Computed values

Within r²SCAN, perovskite CdCsF₃ is found to have a volume of 18.1 Å³ per atom.
Within PET-OMat-S (machine-learned potential), the potassium mercury zinc arsenide K₂HgZnAs₂ (P6̄m2) is found to have a volume of 29.9 Å³ per atom.
Within GGA-PBE, vacancy-ordered double perovskite Cl₆Cs₂Te (1 GPa) is found to have a volume of 31.9 Å³ per atom. Experiment gives Cl6Cs2Te (Fm-3m) at ambient pressure a volume of 31.65 Å³/atom (diffraction).
Mg5S4Te (R3m) was studied in PET-OMAD-S+D3(BJ) (machine-learned potential), where its volume equals 23.7 Å³ per atom.
Within rev-vdW-DF2, the lead tin zinc sulfide PbSnZnS₃ (P3m1) is found to have a volume of 22.9 Å³ per atom.
Within GGA-PBEsol, zinc blende SnTe is found to have a volume of 44.5 Å³ per atom. In experiments on SnTe (Fm-3m), the volume is 31.11 Å³/atom (diffraction).
Within PBE+D3(BJ), the indium gallium phosphide In₃GaP₄ (P4̄3m) is found to have a volume of 24.2 Å³ per atom.
Within SevenNet-l3i5 (machine-learned potential), the magnesium zinc hafnium oxide MgZnHf₂O₆ (R3) is found to have a volume of 11.8 Å³ per atom.
Within GGA-PBEsol, SrSO3 (P21/m) is found to have a volume of 13.9 Å³ per atom.
Within MACE-MPA-0 (machine-learned potential), the hafnium chromium carbide HfCrC₂ (P4/mmm) (remark: not the ground state) is found to have a volume of 10.6 Å³ per atom.
Within PET-MAD-S 1.6 (machine-learned potential), C₂GeSi₃ (P3m1) is found to have a volume of 13.1 Å³ per atom.
Within GGA-PBE, Pb₄SSe₂Te (R3m) ((0001) plane strained biaxially by +1%) is found to have a volume of 30.8 Å³ per atom.
LaTaO4 (P-4m2) was studied in r²SCAN, where its volume equals 12.5 Å³ per atom. Experiment gives LaTaO4 (Cmc21) a volume of 13.72 Å³/atom (diffraction).
Within LDA, the scandium gallium aluminum nitride ScGaAl₂N₄ (Pm) is found to have a volume of 11.4 Å³ per atom.
Within r²SCAN, Al₂NP (P4̄m2) ((110) plane strained biaxially by +2.4%) is found to have a volume of 15.2 Å³ per atom.
Within r2SCAN+rVV10, C₄GeSi₄Sn (P3m1) (6 GPa) is found to have a volume of 12.5 Å³ per atom.
Within GGA-PBE, MoWO6 (P4mm) (-3.6% uniaxial strain along [110]) is found to have a volume of 14.5 Å³ per atom.
Within GGA-PBEsol, Y2AlGaN4 (R3m) is found to have a volume of 11.6 Å³ per atom.
the cobalt platinum nickel silicide CoPtNi₂Si₄ (Pm) was studied in r²SCAN, where its volume equals 12.6 Å³ per atom.
tetragonal CsO₂ (1.5 GPa) was studied in GGA-PBEsol, where its volume equals 20.9 Å³ per atom. In the lab, CsO2 (I4/mmm) at ambient pressure shows a volume of 24.55 Å³/atom (diffraction).
Within PBE+D3(BJ), MoSSe₃Ti (P3m1) is found to have a volume of 19.6 Å³ per atom.
Within GGA-PBE, ScGaN2 (R-3m) is found to have a volume of 10.7 Å³ per atom.
Within GGA-PBEsol, the indium gallium antimonide In₂GaSb₃ (P3m1) ((101̄0) plane strained biaxially by +4.5%) is found to have a volume of 34.5 Å³ per atom.
Within GGA-PBE, the titanium niobium germanide TiNbGe₂ (Amm2) ((100) plane strained biaxially by -0.75%) is found to have a volume of 16.6 Å³ per atom.